{"compound": "TiAg2MgSe4", "space_group": "I-4", "method": "TASK", "calculated largest spacing between adjacent energy levels near the Fermi level [eV]": 1.642, "calculated highest occupied to lowest unoccupied eigenvalue gap [eV]": 1.642}
{"compound": "CdBaP2O7", "space_group": "P-1", "method": "HSE06", "calculated largest spacing between adjacent energy levels near the Fermi level [eV]": 5.641, "calculated highest occupied to lowest unoccupied eigenvalue gap [eV]": 5.641}
{"compound": "CuMgKS2", "space_group": "P2/c", "system": "neutral Cu-on-Mg antisite defect, 40-atom cell", "method": "PBEsol", "remark": "doubtful: it relaxed to a cell whose proportions differ from the given one's by over 8%", "calculated largest spacing between adjacent energy levels near the Fermi level [eV]": 1.821, "calculated highest occupied to lowest unoccupied eigenvalue gap [eV]": 0.151}
{"compound": "Mn2InScO6", "space_group": "R3", "method": "PBEsol", "calculated largest spacing between adjacent energy levels near the Fermi level [eV]": 0.772, "calculated highest occupied to lowest unoccupied eigenvalue gap [eV]": 0.000}
{"compound": "BaMgTe2O7", "space_group": "Ama2", "method": "GW (G0W0@r2SCAN)", "calculated largest spacing between adjacent energy levels near the Fermi level [eV]": 4.555, "calculated highest occupied to lowest unoccupied eigenvalue gap [eV]": 4.555}
{"compound": "X1-La2SiO5", "system": "Lu incorporated on the La sublattice (8-fold site), 1 in 8", "method": "HSE06", "calculated largest spacing between adjacent energy levels near the Fermi level [eV]": 6.186, "calculated highest occupied to lowest unoccupied eigenvalue gap [eV]": 6.186, "measured": "La2SiO5 (P21/c): optical gap 4.94 eV (undoped, indirect-allowed Tauc plot, diffuse reflectance)"}
{"compound": "Mg2RbCsSb2", "space_group": "P4mm", "system": "neutral Mg monovacancy, 24-atom cell", "method": "SCAN", "remark": "doubtful: the moment doesn't fit the electron count, so bands are partly filled on this k-mesh", "calculated largest spacing between adjacent energy levels near the Fermi level [eV]": 0.901, "calculated highest occupied to lowest unoccupied eigenvalue gap [eV]": 0.000}
{"compound": "GeAs2Te4", "space_group": "R-3m", "system": "Re incorporated on the Te sublattice (3-fold site), 1 in 16", "method": "SOGGA", "calculated largest spacing between adjacent energy levels near the Fermi level [eV]": 0.209, "calculated highest occupied to lowest unoccupied eigenvalue gap [eV]": 0.000}
{"compound": "Ga3Al3P4As2", "space_group": "Pm", "method": "MS1", "calculated largest spacing between adjacent energy levels near the Fermi level [eV]": 1.852, "calculated highest occupied to lowest unoccupied eigenvalue gap [eV]": 1.852}
{"compound": "rocksaline MoMgN2", "method": "mBEEF", "calculated largest spacing between adjacent energy levels near the Fermi level [eV]": 0.771, "calculated highest occupied to lowest unoccupied eigenvalue gap [eV]": 0.771}
{"compound": "Ti3Si5C8", "space_group": "R3m", "system": "Ge incorporated on the Si sublattice (site 1 of 5), 5% Ge", "method": "DSH+SOC", "calculated largest spacing between adjacent energy levels near the Fermi level [eV]": 1.615, "calculated highest occupied to lowest unoccupied eigenvalue gap [eV]": 1.615}
{"compound": "scheelite-type MoCaO4", "space_group": "I41/a", "system": "Ti incorporated on the Ca sublattice, 1 in 4", "method": "optPBE-vdW", "calculated largest spacing between adjacent energy levels near the Fermi level [eV]": 2.537, "calculated highest occupied to lowest unoccupied eigenvalue gap [eV]": 0.000, "measured": "undoped MoCaO4 (I41/a): band gap 3.87 eV (powder, optical band gap)"}
{"compound": "ZnSrC2O6", "space_group": "R-3", "system": "S incorporated on the O sublattice, 16.7% S", "method": "GW (G0W0@PBEsol)", "calculated largest spacing between adjacent energy levels near the Fermi level [eV]": 5.298, "calculated highest occupied to lowest unoccupied eigenvalue gap [eV]": 5.298}
{"compound": "Sn2TiS6", "system": "two-dimensional crystal", "method": "N12-SX", "calculated largest spacing between adjacent energy levels near the Fermi level [eV]": 1.446, "calculated highest occupied to lowest unoccupied eigenvalue gap [eV]": 1.446}
{"compound": "Ba4PtO6", "space_group": "R-3c", "system": "Fe substituting for Pt, 1 in 4", "method": "r2SCAN+rVV10", "calculated largest spacing between adjacent energy levels near the Fermi level [eV]": 0.990, "calculated highest occupied to lowest unoccupied eigenvalue gap [eV]": 0.000}
{"compound": "Ni5Ba6O15", "space_group": "R32", "method": "M06-SX", "calculated largest spacing between adjacent energy levels near the Fermi level [eV]": 3.174, "calculated highest occupied to lowest unoccupied eigenvalue gap [eV]": 3.174, "maximum atom-resolved spin moment [μB]": 1.737}
{"compound": "Al2Ga4N5P", "space_group": "R3", "method": "HSE06", "calculated largest spacing between adjacent energy levels near the Fermi level [eV]": 3.035, "calculated highest occupied to lowest unoccupied eigenvalue gap [eV]": 3.035}
{"compound": "CdPSe2S", "system": "sheet", "method": "N12", "calculated largest spacing between adjacent energy levels near the Fermi level [eV]": 1.580, "calculated highest occupied to lowest unoccupied eigenvalue gap [eV]": 1.580}
{"compound": "InGaAl2N4", "space_group": "P3m1", "method": "HSE06", "calculated largest spacing between adjacent energy levels near the Fermi level [eV]": 2.233, "calculated highest occupied to lowest unoccupied eigenvalue gap [eV]": 2.233}
{"compound": "Ga7AlSe6S2", "space_group": "P3m1", "method": "HSE06+D3(BJ)", "calculated largest spacing between adjacent energy levels near the Fermi level [eV]": 1.861, "calculated highest occupied to lowest unoccupied eigenvalue gap [eV]": 1.861}
{"compound": "In3Sc2YN6", "space_group": "Pmmm", "system": "Si incorporated on the N sublattice (next to 4 In and 2 Sc), 1 in 24", "method": "HSE06", "calculated largest spacing between adjacent energy levels near the Fermi level [eV]": 0.343, "calculated highest occupied to lowest unoccupied eigenvalue gap [eV]": 0.343, "total spin moment m_s of the cell [μB]": 1, "maximum atom-resolved spin moment [μB]": 0.347}
{"compound": "AlGaMgSe2Te2", "space_group": "P1", "system": "Bi incorporated on the Se sublattice (site 1 of 2), 1 in 10", "method": "HSE06", "calculated largest spacing between adjacent energy levels near the Fermi level [eV]": 1.111, "calculated highest occupied to lowest unoccupied eigenvalue gap [eV]": 1.111, "total spin moment m_s of the cell [μB]": 1, "maximum atom-resolved spin moment [μB]": 0.313}
{"compound": "VTiO4", "space_group": "P-1", "method": "PBEsol", "calculated largest spacing between adjacent energy levels near the Fermi level [eV]": 2.098, "calculated highest occupied to lowest unoccupied eigenvalue gap [eV]": 0.058}
{"compound": "Zn4SSeTe2", "space_group": "R3m", "system": "neutral Te monovacancy (site 2 of 2), 32-atom cell", "method": "HSE06", "calculated largest spacing between adjacent energy levels near the Fermi level [eV]": 1.210, "calculated highest occupied to lowest unoccupied eigenvalue gap [eV]": 1.210}